Calculated properties

Formula & Space group & System & Method & Remark & Result & lab value \\
\hline
Co₄PtRh₅ & C222₁ & - & r²SCAN & - & G 88 GPa; E 236 GPa & - \\
S₂SeTi₂ & Cmc2₁ & - & r²SCAN+rVV10 & - & magnetic moment per atom 0.00 Bohr magnetons per atom & - \\
CaMoO₅Sr & P2₁2₁2₁ & - & r²SCAN+rVV10 & - & heat of formation -2.91 eV per atom & - \\
Al₅PSr₃ & Amm2 & - & r²SCAN & - & calculated density 3.07 g/cm^3; energy relative to competing phases 43 meV per atom; crystal binding energy relative to isolated atoms 3.47 eV per atom; total DOS at the Fermi energy 0.25 per eV per atom & - \\
As₃Pd₅ & Pmc2₁ & - & r²SCAN+rVV10 & - & magnetic moment per atom 0.00 Bohr magnetons per atom & - \\
AsLi₅O & C2/c & - & HSE & - & computed E_gap 2.11 eV & - \\
potassium tetrafluoroferrate(III) & Pnma & - & r²SCAN+U & - & calculated density 3.14 g/cm^3; energy relative to competing phases -15 meV per atom & - \\
S₅TaY₂ & P3̄ & - & r²SCAN+rVV10 & - & heat of formation -1.91 eV per atom & - \\
AlB₄Fe₂Mn₂ (1 2 1) & Immm & - & GGA-PBEsol & - & E_vac − EF 5.06 eV & - \\
Ge₂SSe & Pm & - & rev-vdW-DF2 & - & computed minimum direct band gap 0.24 eV & Ge2SSe (alloy, Pnma): smallest direct gap 1.38 eV (polarised absorption and photoreflectance) \\
Ti3Ta3N5 & C2/m & - & r²SCAN & - & calculated density 10.59 g/cm^3; energy relative to competing phases 73 meV per atom; crystal binding energy relative to isolated atoms 7.14 eV per atom; total DOS at the Fermi energy 0.39 per eV per atom & - \\
epsilon-ferric oxide & - & - & r²SCAN+U, by a search for non-collinear orders & - & net moment μ_net with unconstrained spin directions 0.53 μB per formula unit & - \\
La₂O₅Zr & C2/c & - & r²SCAN & - & atomic volume 15.3 Å^3/atom & - \\
CoFeMn₄N₄ & Cmmm & - & r²SCAN & - & atomic volume 10.2 Å^3/atom & - \\
Cs₃Mn₂Se₄ & C2/c & - & r²SCAN & - & heat of formation -1.19 eV per atom & - \\
ErGe₂Mn₂ & I4/mmm & - & r²SCAN & 4f moments left out & magnetic moment per atom 0.00 Bohr magnetons per atom & - \\
HfNbS & P4/nmm & - & MS2 & - & magnetic moment per atom 0.00 Bohr magnetons per atom & - \\
NbS4 & P-1 & no spin & r²SCAN+rVV10 & - & atomic volume 23.9 Å^3/atom & - \\
CoCuMgNiSe₄ & P3m1 & - & r²SCAN+rVV10 & - & heat of formation -0.51 eV per atom & - \\
CrLiMnS₃ & R3c & - & r²SCAN & - & current spin polarization along the optimal direction 0.00 %; maximum altermagnetic splitting ΔE_max 0.00 eV; avg. altermagnetic splitting ΔE_avg 0.000 eV; energy by which the lowest altermagnetic ordering is favored over its best non-AM competitor -2.6 meV per magnetic atom & - \\
Cu₄Mn₂O₈TeZn & C2/m & - & r²SCAN+U & - & G 32 GPa; E 87 GPa & - \\
PtRh₂Sn & Pmmn & - & r²SCAN & - & calculated density 13.87 g/cm^3; energy relative to competing phases 60 meV per atom; crystal binding energy relative to isolated atoms 5.23 eV per atom; total DOS at the Fermi energy 1.07 per eV per atom & - \\
Hf2Se3 & Fddd & - & r²SCAN & - & atomic volume 22.5 Å^3/atom & - \\
In₂Pt & Fm3̄m & - & the RPA on formation and cohesion (on r²SCAN's orbitals) & - & RPA formation energy -0.54 eV per atom; atomisation energy per atom within the random phase approximation (RPA) 4.05 eV per atom & - \\
BNb₅Ru₄ & P2₁/m & - & r²SCAN & - & calculated density 9.80 g/cm^3; energy relative to competing phases 28 meV per atom; crystal binding energy relative to isolated atoms 6.74 eV per atom; total DOS at the Fermi energy 0.64 per eV per atom & - \\
FePdW₂ & P4/nmm & - & r²SCAN & - & calculated density 14.72 g/cm^3; energy relative to competing phases 259 meV per atom; crystal binding energy relative to isolated atoms 5.98 eV per atom; total DOS at the Fermi energy 1.01 per eV per atom & - \\
GeSc₄Se₃ & I4/mmm & - & r²SCAN & - & magnetic moment per atom 0.00 Bohr magnetons per atom & - \\
MnN₅Zr₃ & C2/m & - & r²SCAN & - & calculated density 6.33 g/cm^3; energy relative to competing phases 38 meV per atom; crystal binding energy relative to isolated atoms 6.41 eV per atom; total DOS at the Fermi energy 0.12 per eV per atom & - \\
CoF₆Zn₂ & R3̄m & - & r²SCAN+U & the magnetic order is undecided & magnetic moment per atom 0.33 Bohr magnetons per atom & - \\
Ti8MnPd3In4 & P4/mmm & - & r²SCAN & - & magnetic moment per atom 0.00 Bohr magnetons per atom & - \\
boron carbide & Cm & - & diffusion Monte Carlo on cohesion (with LDA's fixed nodes) & - & cohesive energy E_coh from diffusion quantum Monte Carlo 6.51 eV per atom & B4C (R-3m): cohesive energy 3020 kJ/mol \\
Cu₂O₆Ru & P321 & - & r²SCAN & - & largest atomic magnetic moment 0.74 μB; Js 0.07 T; spin polarization ratio at the Fermi energy (absolute value) 3 % & - \\